{"compound": "Mn2S3 (manganese(III) sulfide)", "space_group": "R-3c", "method": "DFT (r2SCAN)", "crystal density [g/cc]": 3.80, "decomposition energy ΔE_d (compound minus competing phases) [meV atom⁻¹]": 55, "E_coh per atom [eV/atom]": 3.93, "DOS at the Fermi level [per eV per atom]": 0.36}
{"compound": "double perovskite Ba2MnWO6", "space_group": "Fm-3m", "system": "double counting: following, kelvin: 600", "method": "PBEsol+DMFT at 600 K, paramagnetic", "DMFT-calculated electronic gap of the paramagnet [eV]": 2.5, "largest screened local moment along one axis from paramagnetic DMFT [Bohr magnetons]": 4.8, "largest instantaneous local magnetic moment along one axis from DMFT [Bohr magnetons]": 4.82}
{"compound": "Lu6VSb2", "space_group": "P-6", "method": "DFT (r2SCAN)", "largest site-resolved magnetic moment [Bohr magnetons]": 2.76, "μ_0M_s [T]": 0.17, "abs(P(E_F)) [%]": 39, "ferromagnetic stabilization energy relative to the lowest competing magnetic order [meV per magnetic atom]": 20}
{"compound": "Ba3Cr2O8 (barium chromate(V))", "space_group": "R-3m", "method": "DFT (r2SCAN)", "O2 release energy [eV per molecule]": 5.06, "first-step weight loss due to O2 release [%]": 3.1}
{"compound": "Pt5GaSb2", "space_group": "Pbam", "system": "no spin", "method": "DFT (PBE)", "E_f [eV/atom]": -0.3}
{"compound": "MgMn5O8", "space_group": "I-4m2", "method": "r²SCAN+U", "cell volume per atom [Å³ per atom]": 11}
{"compound": "YScGe", "space_group": "Pnma", "method": "DFT (r2SCAN)", "largest site-resolved magnetic moment [Bohr magnetons]": 0.56, "μ_0M_s [T]": 0.31, "abs(P(E_F)) [%]": 4, "ferromagnetic stabilization energy relative to the lowest competing magnetic order [meV per magnetic atom]": 37}
{"compound": "CsPd3TlPb4", "space_group": "P6/mmm", "system": "H interstitial defect", "method": "DFT (r2SCAN)", "E_b of one added H atom [eV]": -0.09, "relaxation volume Ω_rel of an interstitial hydrogen atom [Å^3]": 5.7, "ΔM_tot of the cell on adding one H atom [Bohr magnetons]": 0.00}
{"compound": "YSeF (yttrium fluoroselenide)", "space_group": "Cmcm", "method": "r²SCANh", "theoretical energy gap [eV]": 3.4}
{"compound": "Y8As3I8", "space_group": "R-3m", "method": "DFT (PBE)", "net spin moment [μB per atom]": 0.0}
{"compound": "MnPdCl6", "space_group": "R-3", "method": "r²SCAN+U+rVV10", "crystal density [g/cc]": 3.61, "decomposition energy ΔE_d (compound minus competing phases) [meV atom⁻¹]": 31}
{"compound": "Zn2P2S6", "space_group": "P-1", "method": "r²SCAN+rVV10", "theoretical monolayer E_g,dir − E_g [eV]": 0.14, "ionisation energy of a free-standing layer [eV]": 6.70, "vacuum level offset ΔE_vac between the two sides of an isolated layer [eV]": 0.00, "theoretical E_g(monolayer) − E_g(bulk) [eV]": 0.38, "net magnetic moment per unit area of a freestanding monolayer [μB per nm²]": 0}
{"compound": "RbCdBr3 (rubidium cadmium bromide)", "space_group": "Pnma", "method": "HSEsol", "theoretical smallest valence-to-conduction band separation at the same k-point [eV]": 4.17, "crystal density [g/cc]": 4.71, "decomposition energy ΔE_d (compound minus competing phases) [meV atom⁻¹]": -12, "lab value": "density 4.68 g/cm³ (NH4CdCl3 type)"}
{"compound": "PbTh2O5", "space_group": "C2/m", "method": "hybrid DFT (HSE06)", "theoretical smallest valence-to-conduction band separation at the same k-point [eV]": 4.16}
{"compound": "GdRu2Si2", "space_group": "I4/mmm", "method": "DFT (r2SCAN)", "theoretical energy gap [eV]": 0.0}
{"compound": "Cs2VCl6", "space_group": "I4/mmm", "method": "r²SCAN+U+rVV10", "crystal density [g/cc]": 3.40}
{"compound": "Föppl-structure lithium peroxide", "method": "r²SCANh", "E_f [eV/atom]": -1.5, "lab value": "formation enthalpy -151.2 kcal/mol (298 K)"}
{"compound": "TlI7", "space_group": "Pba2", "method": "hybrid DFT (HSE06)", "theoretical smallest valence-to-conduction band separation at the same k-point [eV]": 1.37}
{"compound": "Li2CaRu3P3", "space_group": "P4/nmm", "method": "DFT (r2SCAN)", "net spin moment [μB per atom]": 0.0}
{"compound": "V2O5 (vanadium pentoxide)", "space_group": "C2/m", "method": "r²SCAN+U", "cell volume per atom [Å³ per atom]": 14, "lab value": "V2O5 (Pmmn): volume 12.80 Å³/atom (292 K, diffraction)"}
{"compound": "MgI2", "space_group": "Fm-3m", "method": "r²SCAN+rVV10", "crystal density [g/cc]": 4.44, "E_coh per atom [eV/atom]": 2.31, "lab value": "MgI2 (C6, P-3m1): density 4.48 g/cm³; MgI2 (P-3m1): cohesive energy 2.52 eV per atom (heats of formation)"}
{"compound": "MnFeO2", "space_group": "Pnma", "method": "r²SCAN+U", "theoretical smallest valence-to-conduction band separation at the same k-point [eV]": 1.05}
{"compound": "LuRu2B6", "space_group": "Immm", "method": "DFT (PBE)", "net spin moment [μB per atom]": 0.0}
{"compound": "Zr2Br3Cl3", "space_group": "P-62m", "method": "hybrid DFT (HSE06)", "theoretical smallest valence-to-conduction band separation at the same k-point [eV]": 0.15}
{"compound": "Ba2SrNb2O8", "space_group": "P21/c", "method": "DFT (r2SCAN)", "cell volume per atom [Å³ per atom]": 17}
{"compound": "Rb2NiP2", "space_group": "Cmcm", "method": "HSE06 with spin-orbit coupling", "theoretical energy gap [eV]": 1.9}
{"compound": "Pb2MgF6", "space_group": "P-3m1", "method": "hybrid DFT (HSE06)", "theoretical smallest valence-to-conduction band separation at the same k-point [eV]": 6.23, "crystal density [g/cc]": 7.68, "decomposition energy ΔE_d (compound minus competing phases) [meV atom⁻¹]": 88}
{"compound": "LiCoGaH5", "space_group": "P21/m", "method": "hybrid DFT (HSE06)", "theoretical smallest valence-to-conduction band separation at the same k-point [eV]": 1.64}
{"compound": "Rb2WCl6", "space_group": "I4/mmm", "method": "r²SCAN+rVV10", "cell volume per atom [Å³ per atom]": 27, "lab value": "Rb2WCl6 (Fm-3m): volume 27.42 Å³/atom (293 K, diffraction)"}
{"compound": "CuMn2InTe4", "space_group": "I-42m", "method": "hybrid DFT (HSE06)", "theoretical smallest valence-to-conduction band separation at the same k-point [eV]": 1.84}
{"compound": "NdAsO4", "space_group": "I41/amd", "method": "DFT (r2SCAN)", "cell volume per atom [Å³ per atom]": 14}
{"compound": "NiF3 (nickel trifluoride)", "space_group": "R-3", "method": "DFT (r2SCAN)", "crystal density [g/cc]": 4.52, "decomposition energy ΔE_d (compound minus competing phases) [meV atom⁻¹]": -109, "E_coh per atom [eV/atom]": 3.77}